Crystal, Symmetry, System, Method, Remark, Result, measured
C4H5NO4Se, P-1, "+2.4% uniaxial strain along [010], other dimensions held", rVV10, -, nearest-neighbor distance averaged over all atoms 1.253 angstrom; shortest O nearest-neighbour distance 1.248 angstrom; maximum first-shell O–neighbour separation r_max 1.635 angstrom, -
rutile O2V, -, -, GGA-PBEsol, -, D(E) averaged from about 0.2 eV below to about 0.2 eV above EF 0.507 states/eV per atom; spin polarization ratio near the Fermi energy 82.63 %; highest spin magnetic moment among all atomic sites 1.016 μ_B, -
GeIrTi, "P-6m2, No. 187", -, HSE, -, "speed of sound (longitudinal, polycrystalline) 5.363 km/s; transverse elastic wave velocity in the polycrystal 2.734 km/s; Debye temperature ΘD from the average sound velocity 371.5 K", "GeIrTi (Pnma): Debye temperature = 399 K (polycrystal, calorimetric, T^3 term of low-temperature specific heat)"
bcc Pb, -, -0.5% [001] uniaxial strain, MS2, -, D(E) averaged from about 0.2 eV below to about 0.2 eV above EF 0.589 states/eV per atom; ⟨vF⟩ 13.35 10⁵ m/s, -
Mg5S4Te, I-4, -, GGA-PBEsol, -, average volume per atom 24.3 Å^3/atom, -
CaO8Sb2Sn, "Cmmm, No. 65", -, QSGW, -, computed minimum vertical band gap 3.840 eV, -
HfSiO4, Cmmm, -, GGA-PBEsol, -, average volume per atom 10.2 Å^3/atom, HfSiO4 (I41/amd): volume = 10.73 Å³/atom (diffraction)
Co7Ti3, "C2/m, No. 12", 10 GPa, HSEsol, -, computed Eg 0.00 eV, -
PtS2Se6Sn3, "P2/m, No. 10", -, TASK, -, hole eff. mass (directional harmonic avg.) 0.552 m_e, -
Ge3PbSSe3, "Cm, No. 8", -2.25% [010] uniaxial strain, vdW-DF2, -, average volume per atom 28.6 Å^3/atom, -
Cd4S4SeZn, "R3m, No. 160", -, GGA-PBEsol, -, hole eff. mass (directional harmonic avg.) 0.266 m_e, -
AlFe3Ti2, "P4/mmm, No. 123", -, r²SCAN, -, D(E) averaged from about 0.2 eV below to about 0.2 eV above EF 0.835 states/eV per atom, -
AlMo3, Fm-3m, -, vdW-DF3-opt2, -, D(E) averaged from about 0.2 eV below to about 0.2 eV above EF 0.840 states/eV per atom; ⟨vF⟩ 4.459 10⁵ m/s; polycrystalline shear modulus in the Voigt-Reuss-Hill approximation 63.74 GPa; VRH Young's modulus 174.5 GPa; elastic stiffness coefficient c11 264.4 GPa; elastic stiffness coefficient c12 200.9 GPa, -
NbTe3, Cmcm, -, vdW-DF-cx, -, average volume per atom 26.1 Å^3/atom, -
PbZn5Se4Te2, P3m1, on the lattice of PbCd5Se4Te2, HSE, "doubtful: a control may not isolate what it is meant to, or may not be quite as described", computed Eg 0.38 eV, -
Hf2N, "I41/amd, No. 141", +2.4% [110] uniaxial strain, r²SCAN, -, D(E) averaged from about 0.2 eV below to about 0.2 eV above EF 0.421 states/eV per atom; uniaxial stress σ (positive in tension) 5.348 GPa, -